Q: What does GGA-PBEsol give for Na3VO4 (I-42m) (+2.4% biaxial strain in the (001) plane) (remark: without LO-TO splitting)?
A: The highest phonon wavenumber at q = 0 (without LO–TO splitting) is 817 1/cm.

Task: estimate the rigid-ion Morse (force field) result for Zr2SrBaO6 (P4/mmm, #123) (remark: without LO-TO splitting).
Answer: highest phonon wavenumber at q = 0 (without LO–TO splitting) 871 1/cm

When MgSiO3 (R-3) is measured, the highest zone-centre phonon is 802 cm⁻¹ (powder, 293 K, Raman spectroscopy).
Task: estimate the MACE-MPA-0 (machine-learned potential) result for MgSiO3 (R3c, #161) (remark: without LO-TO splitting).
Answer: highest phonon wavenumber at q = 0 (without LO–TO splitting) 823 1/cm

In the lab, unstrained MgO (rocksalt, Fm-3m) shows a highest zone-centre phonon of 396 cm⁻¹ (single crystal, 300 K, infrared spectroscopic ellipsometry).
Task: estimate the GGA-PBE result for wurtzite MgO (P63mc) (-2% biaxial strain in the (10-10) plane) (remark: without LO-TO splitting).
Answer: highest phonon wavenumber at q = 0 (without LO–TO splitting) 532 1/cm

Task: estimate the GGA-PBE result for hcp Cd (uniaxial [11-20] strain of +2.25%, laterally clamped) (remark: without LO-TO splitting).
Answer: highest phonon wavenumber at q = 0 (without LO–TO splitting) 125 1/cm

Task: estimate the GGA-PBEsol result for L12 Ni3Ge (remark: without LO-TO splitting).
Answer: highest phonon wavenumber at q = 0 (without LO–TO splitting) 301 1/cm

Q: What does GGA-PBE give for AuPd (Pm-3m, #221) (remark: without LO-TO splitting)?
A: The highest phonon wavenumber at q = 0 (without LO–TO splitting) is 163 1/cm.

Task: estimate the PET-OMat-S (machine-learned potential) result for ZnZr2Hf (Fm-3m, #225) (remark: without LO-TO splitting).
Answer: highest phonon wavenumber at q = 0 (without LO–TO splitting) 160 1/cm

Q: What does r²SCAN give for B2 RuTi (Pm-3m, #221) ([110] axis strained uniaxially by +2.4%) (remark: without LO-TO splitting)?
A: The highest phonon wavenumber at q = 0 (without LO–TO splitting) is 235 1/cm.

Q: What does PET-OMat-S (machine-learned potential) give for In6P5As (P3m1, #156) (remark: without LO-TO splitting)?
A: The highest phonon wavenumber at q = 0 (without LO–TO splitting) is 315 1/cm.

Q: What does GGA-PBEsol give for rock-salt VC (remark: without LO-TO splitting)?
A: The highest phonon wavenumber at q = 0 (without LO–TO splitting) is 575 1/cm.

Experimentally, unstrained InCuO2 (3-layer polytype, R-3m) has a highest zone-centre phonon of 678 cm⁻¹ (powder, Raman).
Q: What does PET-OMat-S+D3(BJ) (machine-learned potential) give for delafossite InCuO2 (R-3m, #166) ([0001] axis strained uniaxially by -3%) (remark: without LO-TO splitting)?
A: The highest phonon wavenumber at q = 0 (without LO–TO splitting) is 681 1/cm.

Task: estimate the GGA-PBE result for VSiC2 (P3m1, #156) (remark: without LO-TO splitting).
Answer: highest phonon wavenumber at q = 0 (without LO–TO splitting) 774 1/cm

Q: What does PET-OMat-S (machine-learned potential) give for α-Ti (P63/mmc, #194) (remark: without LO-TO splitting)?
A: The highest phonon wavenumber at q = 0 (without LO–TO splitting) is 241 1/cm.

Task: estimate the GGA-PBEsol result for LaLuO3 (P3m1) (-1.6% biaxial strain in the (0001) plane) (remark: without LO-TO splitting).
Answer: highest phonon wavenumber at q = 0 (without LO–TO splitting) 525 1/cm

Experiment gives ZnO (P63mc) a highest zone-centre phonon of 552 cm⁻¹ (the silent B1 mode, at 10 K, by inelastic neutron scattering, on a single crystal).
Q: What does DFT-LDA give for wurtzite ZnO (P63mc) (+2.4% uniaxial strain along [0001]) (remark: without LO-TO splitting)?
A: The highest phonon wavenumber at q = 0 (without LO–TO splitting) is 576 1/cm.

Task: estimate the rigid-ion Morse (force field) result for SrAl2SnO6 (P4/mmm) (remark: without LO-TO splitting).
Answer: highest phonon wavenumber at q = 0 (without LO–TO splitting) 849 1/cm

Task: estimate the r²SCAN result for Ga4NP3 (P-4m2, #115) (under +4.5% shear between [100] and [001]) (remark: without LO-TO splitting).
Answer: highest phonon wavenumber at q = 0 (without LO–TO splitting) 484 1/cm

Task: estimate the SevenNet-l3i5+D3(BJ) (machine-learned potential) result for Zn3Cd2Te5 (R3m, #160) (remark: without LO-TO splitting).
Answer: highest phonon wavenumber at q = 0 (without LO–TO splitting) 183 1/cm

Q: What does GFN1-xTB (tight binding) give for MoWS2Se2 (P-6m2, #187) (+3.6% (0001) biaxial strain, out-of-plane dimension fixed) (remark: doubtful: it relaxed to a cell whose proportions differ from the given one's by over 8%; without LO-TO splitting)?
A: The highest phonon wavenumber at q = 0 (without LO–TO splitting) is 377 1/cm.

Q: What does PET-OMat-S (machine-learned potential) give for GeBiSbSe4 (R3m, #160) (remark: doubtful: it relaxed to a cell whose proportions differ from the given one's by over 8%; without LO-TO splitting)?
A: The highest phonon wavenumber at q = 0 (without LO–TO splitting) is 226 1/cm.

Task: estimate the MEAM (force field) result for rock-salt TiN (Fm-3m) (+0.75% uniaxial strain along [110]) (remark: without LO-TO splitting).
Answer: highest phonon wavenumber at q = 0 (without LO–TO splitting) 479 1/cm

Task: estimate the GGA-PBEsol result for Al2RuCo (P4/mmm, #123) (remark: without LO-TO splitting).
Answer: highest phonon wavenumber at q = 0 (without LO–TO splitting) 387 1/cm

Task: estimate the optB88-vdW result for WS3 (Pm-3m, #221) (remark: without LO-TO splitting).
Answer: highest phonon wavenumber at q = 0 (without LO–TO splitting) 360 1/cm

Measurements on GaP (F-43m) find a highest zone-centre phonon of 367.3 cm⁻¹ (zinc blende, 300 K, Raman scattering).
Q: What does PET-MAD-S 1.6 (machine-learned potential) give for cubic GaP (remark: without LO-TO splitting)?
A: The highest phonon wavenumber at q = 0 (without LO–TO splitting) is 350 1/cm.

Task: estimate the MACE-MPA-0 (machine-learned potential) result for WO3 (Pm-3m) (-3% uniaxial strain along [110]) (remark: without LO-TO splitting).
Answer: highest phonon wavenumber at q = 0 (without LO–TO splitting) 626 1/cm

Task: estimate the GGA-PBE result for CuAu-I ordered InGaAs2 (P-4m2) (remark: without LO-TO splitting).
Answer: highest phonon wavenumber at q = 0 (without LO–TO splitting) 229 1/cm

Q: What does GGA-PBEsol give for MoTa (Cmmm, #65) (remark: without LO-TO splitting)?
A: The highest phonon wavenumber at q = 0 (without LO–TO splitting) is 230 1/cm.

Task: estimate the PET-MAD-S 1.6 (machine-learned potential) result for Ge2Si (Imm2, #44) (pressure: 8 GPa) (remark: without LO-TO splitting).
Answer: highest phonon wavenumber at q = 0 (without LO–TO splitting) 449 1/cm

Task: estimate the SevenNet-0 (machine-learned potential) result for CuTlO (Cmcm, #63) (remark: doubtful: it relaxed to a cell whose proportions differ from the given one's by over 8%; without LO-TO splitting).
Answer: highest phonon wavenumber at q = 0 (without LO–TO splitting) 593 1/cm

Q: What does PBE+D4 give for AlCuNaS3 (Imm2, #44) (remark: doubtful; without LO-TO splitting)?
A: The highest phonon wavenumber at q = 0 (without LO–TO splitting) is 408 1/cm.

Q: What does MACE-MPA-0 (machine-learned potential) give for IrCoGeSi (Pmn21, #31) (remark: without LO-TO splitting)?
A: The highest phonon wavenumber at q = 0 (without LO–TO splitting) is 432 1/cm.